Computed values

YZn2 (Fd-3m) by GGA-PBEsol → Poisson's ratio (Voigt–Reuss–Hill average) 0.270, speed of sound (longitudinal, polycrystalline) 4.488 km s⁻¹, v$_{t}$ (polycrystal) 2.518 km s⁻¹, Debye characteristic temperature from elastic data 316.8 K
rock-salt ScN, on the lattice of HfN by GGA-PBEsol → Poisson's ratio (Voigt–Reuss–Hill average) 0.178, speed of sound (longitudinal, polycrystalline) 9.689 km s⁻¹, v$_{t}$ (polycrystal) 6.063 km s⁻¹, Debye characteristic temperature from elastic data 882.3 K [expt.: unstrained ScN (Fm-3m): Debye temperature 721 K]
Ge-I by LAK → Poisson's ratio (Voigt–Reuss–Hill average) 0.172, empirically predicted hardness H$_{V}$ 7.985 GPa, speed of sound (longitudinal, polycrystalline) 5.187 km s⁻¹, v$_{t}$ (polycrystal) 3.264 km s⁻¹, Debye characteristic temperature from elastic data 369.3 K [expt.: Poisson's ratio 0.28, Knoop hardness 7.65 GPa, longitudinal speed of sound 5.41 km/s, transverse speed of sound 3.18 km/s (298 K, quasi-isotropic), Debye temperature 374 K (compiled low-temperature limit)]
CsRbHfI6 (F-43m) by GGA-PBE → Poisson's ratio (Voigt–Reuss–Hill average) 0.282, speed of sound (longitudinal, polycrystalline) 1.755 km s⁻¹, v$_{t}$ (polycrystal) 0.967 km s⁻¹, Debye characteristic temperature from elastic data 88.67 K
NbO (Pm-3m, no. 221) by AM05 → Poisson's ratio (Voigt–Reuss–Hill average) 0.248, speed of sound (longitudinal, polycrystalline) 8.059 km s⁻¹, v$_{t}$ (polycrystal) 4.667 km s⁻¹, Debye characteristic temperature from elastic data 668.3 K [expt.: Debye temperature 657 K (ordered defect NaCl, calorimetric, extrapolated to 0 K)]
elpasolite LaNaCs$_{2}$Cl$_{6}$ by GGA-PBE → Poisson's ratio (Voigt–Reuss–Hill average) 0.283, speed of sound (longitudinal, polycrystalline) 3.018 km s⁻¹, v$_{t}$ (polycrystal) 1.661 km s⁻¹, Debye characteristic temperature from elastic data 168.9 K
cubic perovskite CaTlF$_{3}$, on the lattice of CsCaF3 by LDA → Poisson's ratio (Voigt–Reuss–Hill average) 0.300, speed of sound (longitudinal, polycrystalline) 3.917 km s⁻¹, v$_{t}$ (polycrystal) 2.094 km s⁻¹, Debye characteristic temperature from elastic data 269.9 K
CdKCl$_{3}$ (Pm-3m, no. 221) by GGA-PBE → Poisson's ratio (Voigt–Reuss–Hill average) 0.322, speed of sound (longitudinal, polycrystalline) 4.021 km s⁻¹, v$_{t}$ (polycrystal) 2.062 km s⁻¹, Debye characteristic temperature from elastic data 224.3 K
Y3PbC (Pm-3m) by SCAN → Poisson's ratio (Voigt–Reuss–Hill average) 0.197, speed of sound (longitudinal, polycrystalline) 4.942 km s⁻¹, v$_{t}$ (polycrystal) 3.037 km s⁻¹, Debye characteristic temperature from elastic data 348.2 K
CsCl-type CsI (Pm-3m, no. 221) by GGA-PBE → Poisson's ratio (Voigt–Reuss–Hill average) 0.270, speed of sound (longitudinal, polycrystalline) 2.376 km s⁻¹, v$_{t}$ (polycrystal) 1.335 km s⁻¹, Debye characteristic temperature from elastic data 122.0 K [expt.: Poisson's ratio 0.265 (isotropic value compiled from measured elastic data), longitudinal speed of sound 2.225 km/s (CsCl type, 286 K, Hill average from single-crystal constants, ultrasonic pulse), transverse speed of sound 1.276 km/s (CsCl type, 286 K, Hill average of single-crystal elastic constants, ultrasonic pulse), Debye temperature 102 K]
NaCl-type ScP by GGA-PBE → Poisson's ratio (Voigt–Reuss–Hill average) 0.232, speed of sound (longitudinal, polycrystalline) 7.368 km s⁻¹, v$_{t}$ (polycrystal) 4.353 km s⁻¹, Debye characteristic temperature from elastic data 540.5 K
HgTlCl$_{3}$ (Pm-3m, no. 221) by GGA-PBE → Poisson's ratio (Voigt–Reuss–Hill average) 0.368, speed of sound (longitudinal, polycrystalline) 2.721 km s⁻¹, v$_{t}$ (polycrystal) 1.244 km s⁻¹, Debye characteristic temperature from elastic data 133.8 K
Si$_{7}$Ge (P-43m, no. 215) by GGA-PBE → Poisson's ratio (Voigt–Reuss–Hill average) 0.214, empirically predicted hardness H$_{V}$ 9.111 GPa, speed of sound (longitudinal, polycrystalline) 7.871 km s⁻¹, v$_{t}$ (polycrystal) 4.749 km s⁻¹, Debye characteristic temperature from elastic data 567.6 K
cuprite Cu$_{2}$O by r2SCAN+D4 → Poisson's ratio (Voigt–Reuss–Hill average) 0.476, speed of sound (longitudinal, polycrystalline) 4.770 km s⁻¹, v$_{t}$ (polycrystal) 1.023 km s⁻¹, Debye characteristic temperature from elastic data 149.1 K [expt.: Poisson's ratio 0.455 (Cu2O type, Hill average from single-crystal elastic constants, ultrasonic pulse), longitudinal speed of sound 4.5 km/s (single crystal), Debye temperature 188 K]
NbKO$_{3}$ (Pm-3m, no. 221) by GGA-PBEsol → Poisson's ratio (Voigt–Reuss–Hill average) 0.239, speed of sound (longitudinal, polycrystalline) 8.627 km s⁻¹, v$_{t}$ (polycrystal) 5.050 km s⁻¹, Debye characteristic temperature from elastic data 715.2 K
spinel Al$_{2}$CdO$_{4}$ by GGA-PBE → Poisson's ratio (Voigt–Reuss–Hill average) 0.327, speed of sound (longitudinal, polycrystalline) 7.261 km s⁻¹, v$_{t}$ (polycrystal) 3.684 km s⁻¹, Debye characteristic temperature from elastic data 554.9 K
zinc-blende BAs by LDA → Poisson's ratio (Voigt–Reuss–Hill average) 0.141, empirically predicted hardness H$_{V}$ 20.45 GPa, speed of sound (longitudinal, polycrystalline) 7.762 km s⁻¹, v$_{t}$ (polycrystal) 5.018 km s⁻¹, Debye characteristic temperature from elastic data 693.1 K [expt.: Poisson's ratio 0.22 (cubic), Knoop hardness 1900 kgf/mm² (sphalerite), Debye temperature 800 K (zincblende)]
TiPbO$_{3}$ (Pm-3m, no. 221), on the lattice of PbZrO3 by GGA-PBE → Poisson's ratio (Voigt–Reuss–Hill average) 0.236, speed of sound (longitudinal, polycrystalline) 4.638 km s⁻¹, v$_{t}$ (polycrystal) 2.725 km s⁻¹, Debye characteristic temperature from elastic data 368.1 K [expt.: unstrained TiPbO3 (tetragonal perovskite, P4mm): Poisson's ratio 0.2; unstrained TiPbO3 (P4mm): Debye temperature 337 K (polycrystal, calorimetric, specific heat)]
Al$_{4}$RhCo$_{3}$ (Im-3m, no. 229) by GGA-PBE → Poisson's ratio (Voigt–Reuss–Hill average) 0.255, speed of sound (longitudinal, polycrystalline) 7.009 km s⁻¹, v$_{t}$ (polycrystal) 4.018 km s⁻¹, Debye characteristic temperature from elastic data 578.1 K
CdRbBr$_{3}$ (Pm-3m, no. 221) by GGA-PBEsol → Poisson's ratio (Voigt–Reuss–Hill average) 0.315, speed of sound (longitudinal, polycrystalline) 3.208 km s⁻¹, v$_{t}$ (polycrystal) 1.666 km s⁻¹, Debye characteristic temperature from elastic data 173.9 K
cubic CsPbBr3 (Pm-3m) by GGA-PBEsol → Poisson's ratio (Voigt–Reuss–Hill average) 0.323, speed of sound (longitudinal, polycrystalline) 2.643 km s⁻¹, v$_{t}$ (polycrystal) 1.350 km s⁻¹, Debye characteristic temperature from elastic data 130.9 K
B3 BeSe by r²SCAN → Poisson's ratio (Voigt–Reuss–Hill average) 0.215, speed of sound (longitudinal, polycrystalline) 6.056 km s⁻¹, v$_{t}$ (polycrystal) 3.647 km s⁻¹, Debye characteristic temperature from elastic data 464.8 K
Ru$_{3}$Sb (Pm-3m, no. 221) by r²SCAN → Poisson's ratio (Voigt–Reuss–Hill average) 0.373, speed of sound (longitudinal, polycrystalline) 5.442 km s⁻¹, v$_{t}$ (polycrystal) 2.449 km s⁻¹, Debye characteristic temperature from elastic data 332.8 K
KLaTi2O6 (Fm-3m), on the lattice of KLaHf2O6 by LDA+U → Poisson's ratio (Voigt–Reuss–Hill average) 0.195, speed of sound (longitudinal, polycrystalline) 6.534 km s⁻¹, v$_{t}$ (polycrystal) 4.022 km s⁻¹, Debye characteristic temperature from elastic data 556.5 K
rock-salt AgCl (Fm-3m, no. 225) by revPBE → Poisson's ratio (Voigt–Reuss–Hill average) 0.428, speed of sound (longitudinal, polycrystalline) 2.787 km s⁻¹, v$_{t}$ (polycrystal) 0.986 km s⁻¹, Debye characteristic temperature from elastic data 116.6 K [expt.: Poisson's ratio 0.414 (isotropic average of measured elastic constants), longitudinal speed of sound 3.114 km/s (rock salt, 295 K, Hill average of single-crystal elastic constants, ultrasonic pulse), transverse speed of sound 1.206 km/s (rock salt, 300 K, Hill average of single-crystal constants, ultrasonic pulse), Debye temperature 180 K (calorimetric, Debye fit near T = 0.3 theta)]
diamond cubic Si (Fd-3m, no. 227) by GGA-PBEsol → Poisson's ratio (Voigt–Reuss–Hill average) 0.232, empirically predicted hardness H$_{V}$ 9.245 GPa, speed of sound (longitudinal, polycrystalline) 8.697 km s⁻¹, v$_{t}$ (polycrystal) 5.140 km s⁻¹, Debye characteristic temperature from elastic data 623.3 K [expt.: Poisson's ratio 0.223 (isotropic average of measured elastic constants), Knoop hardness 1150 kgf/mm², or 11.28 GPa (diamond, 300 K), longitudinal speed of sound 9.1 km/s, transverse speed of sound 5.3 km/s (cubic), Debye temperature 647 K (diamond, 0 K)]
3C-Ag by r²SCAN → Poisson's ratio (Voigt–Reuss–Hill average) 0.370, speed of sound (longitudinal, polycrystalline) 3.734 km s⁻¹, v$_{t}$ (polycrystal) 1.696 km s⁻¹, Debye characteristic temperature from elastic data 220.1 K [expt.: Poisson's ratio 0.367 (isotropic), longitudinal speed of sound 3.71 km/s, transverse speed of sound 1.61 km/s (polycrystal, 295 K), Debye temperature 225 K (compiled low-temperature limit)]
MgO (Fm-3m, no. 225) by GGA-PBE → Poisson's ratio (Voigt–Reuss–Hill average) 0.189, speed of sound (longitudinal, polycrystalline) 9.370 km s⁻¹, v$_{t}$ (polycrystal) 5.805 km s⁻¹, Debye characteristic temperature from elastic data 896.0 K [expt.: Poisson's ratio 0.175 (cubic, 293 K, polycrystal average from single-crystal data), longitudinal speed of sound 9.68 km/s (periclase), transverse speed of sound 6.05 km/s (rock salt, polycrystal), Debye temperature 940 K (from elastic constants, low-temperature limit)]
C (Fd-3m, no. 227) by LDA → Poisson's ratio (Voigt–Reuss–Hill average) 0.081, empirically predicted hardness H$_{V}$ 82.29 GPa, speed of sound (longitudinal, polycrystalline) 18.17 km s⁻¹, v$_{t}$ (polycrystal) 12.27 km s⁻¹, Debye characteristic temperature from elastic data 2257 K [expt.: Poisson's ratio 0.07 (diamond, 298 K), Knoop hardness 68.65 GPa (diamond, natural), longitudinal speed of sound 17.5 km/s (diamond), transverse speed of sound 12300 m/s (diamond), Debye temperature 2240 K (diamond)]
MgTiO3 (Pm-3m) by GGA-PBEsol → Poisson's ratio (Voigt–Reuss–Hill average) 0.297, speed of sound (longitudinal, polycrystalline) 9.353 km s⁻¹, v$_{t}$ (polycrystal) 5.027 km s⁻¹, Debye characteristic temperature from elastic data 750.4 K [expt.: MgTiO3 (R-3): Debye temperature 687 K (from elastic constants, from the density and sound velocities measured by Liebermann); MgTiO3 (ilmenite structure, R-3): longitudinal speed of sound 8.38 km/s (polycrystal), transverse speed of sound 4.49 km/s (polycrystal)]
AlLa$_{3}$Ge (Pm-3m, no. 221) by GGA-PBEsol → Poisson's ratio (Voigt–Reuss–Hill average) 0.277, speed of sound (longitudinal, polycrystalline) 3.923 km s⁻¹, v$_{t}$ (polycrystal) 2.180 km s⁻¹, Debye characteristic temperature from elastic data 218.9 K
TiBaO$_{3}$ (Pm-3m, no. 221), on the lattice of BaTaO3 by BLYP → Poisson's ratio (Voigt–Reuss–Hill average) 0.209, speed of sound (longitudinal, polycrystalline) 6.267 km s⁻¹, v$_{t}$ (polycrystal) 3.801 km s⁻¹, Debye characteristic temperature from elastic data 512.8 K [expt.: unstrained TiBaO3 (P4mm): Poisson's ratio 0.325 (298 K), longitudinal speed of sound 5.47 km/s (thickness mode of piezoelectric plate), transverse speed of sound 2.9 km/s]